Computed values

With r2SCAN, against HSE06's band edges, we obtain for a nitrogen atom occupying an oxygen lattice site (NO) in zincite (ZnO) a position of the defect's donor level below E_CBM of 1.72 eV, an acceptor level above the VBM of 1.67 eV and a trap depth of the deepest defect level, relative to the nearest band edge of 0.86 eV. With FDTD, we obtain for cubic SrMoO3 (Pm-3m) (wavelength: 1064, diameter: 100, height: 30) an absorption efficiency Q_abs at 1064 nm of 0.47, a resonance wavelength of the disk of 877 nm and a Q_abs of the disk at its resonance wavelength of 6.32. Calculations on cubic KMoO3 (Pm-3m) (u: 3.5, j: 0.36, wavelength: 1064) with PBEsol+DMFT yield an intraband plasma frequency ω_p calculated within DMFT of 4.40 eV, a plasma edge (DMFT) of 1.79 eV, a Re ε (λ = 1064 nm, DMFT) of -9 and an Im ε(λ = 1064 nm) within DMFT of 1.9. With G₀W₀@r2SCAN, we obtain for In3GaP4 (P-43m) (start: r²SCAN) a minimum direct gap from r²SCAN-based G₀W₀ of 1.64 eV and a smallest vertical gap minus band gap by single-shot GW on r2SCAN orbitals of 0.00 eV. In the lab, In0.75Ga0.25P (P63mc) shows a band gap of 1.6 eV (nanostructure, 10 K, photoluminescence assigned to band-to-band emission).